Crystal & Symmetry & System & Theory & Average effective mass of holes with the HSE06 hybrid functional [m0] & measured \\
\hline
4H-GaSe & - & - & HSE06 with spin-orbit coupling where it matters, averaged at 300 K, over all directions & 0.38 & GaSe (P63mc): hole mass = 2.16 m_e (film, 1 layer, in the basal plane, room-temperature ARPES) \\
β-Ga2O3 & - & - & HSE06 with spin-orbit coupling where it matters, averaged at 300 K, over all directions & 3.12 & - \\
ScInTe3 & R3m & - & HSE06 with spin-orbit coupling where it matters, averaged at 300 K & 0.36 & - \\
AgInSnS4 & P4122 & carriers: both & HSE06 with spin-orbit coupling where it matters, averaged at 300 K, over all directions & 0.90 & - \\
Li2NiO3 & C2/m & - & HSE06 with spin-orbit coupling where it matters, averaged at 300 K, over all directions & 3.50 & - \\
pre-perovskite PbTiO3 & I4/m & carriers: holes & HSE06 with spin-orbit coupling where it matters, averaged at 300 K, over all directions & 1.08 & - \\
Ta2SbS10 & P21212 & - & HSE06 with spin-orbit coupling where it matters, averaged at 300 K & 4.52 & - \\
TlIn5S8 & Cm & - & HSE06 with spin-orbit coupling where it matters, averaged at 300 K, over all directions & 1.38 & - \\
AgZn2InS4 & I-4 & - & HSE06 with spin-orbit coupling where it matters, averaged at 300 K, over all directions & 0.88 & - \\
wurtzite-derived Zn3MoN4 & - & - & HSE06 with spin-orbit coupling where it matters, averaged at 300 K, over all directions & 1.43 & - \\
BaCaGe & Pnma & - & HSE06 with spin-orbit coupling where it matters, averaged at 300 K, over all directions & 1.16 & - \\
AgCdInSe3 & Cm & - & HSE06 with spin-orbit coupling where it matters, averaged at 300 K, over all directions & 0.53 & - \\
SrCaGe & Pnma & - & HSE06 with spin-orbit coupling where it matters, averaged at 300 K, over all directions & 0.50 & - \\
Ba2ZnAs2 & Ibam & - & HSE06 with spin-orbit coupling where it matters, averaged at 300 K, over all directions & 0.68 & - \\
chalcopyrite BeSiAs2 & I-42d & carriers: holes & HSE06 with spin-orbit coupling where it matters, averaged at 300 K, over all directions & 0.38 & - \\
InAsSe & Pnma & - & HSE06 with spin-orbit coupling where it matters, averaged at 300 K, over all directions & 0.59 & - \\
Ga3PSe3 & R3m & - & HSE06 with spin-orbit coupling where it matters, averaged at 300 K & 0.43 & - \\
AgZnGaS3 & Cm & - & HSE06 with spin-orbit coupling where it matters, averaged at 300 K, over all directions & 0.99 & - \\
orthorhombic LiGaS2 & - & - & HSE06 with spin-orbit coupling where it matters, averaged at 300 K, over all directions & 1.07 & - \\
HfPtSn & F-43m & - & HSE06 with spin-orbit coupling where it matters, averaged at 300 K & 0.72 & - \\
smithite (AgAsS2) & C2/c & - & HSE06 with spin-orbit coupling where it matters, averaged at 300 K, over all directions & 1.81 & - \\
GaS & R-3m & - & HSE06 with spin-orbit coupling where it matters, averaged at 300 K, over all directions & 0.53 & - \\
ZnAlON & Pca21 & - & HSE06 with spin-orbit coupling where it matters, averaged at 300 K, over all directions & 1.20 & - \\
GaGeO3 & P-31m & carriers: holes & HSE06 with spin-orbit coupling where it matters, averaged at 300 K, over all directions & 0.86 & - \\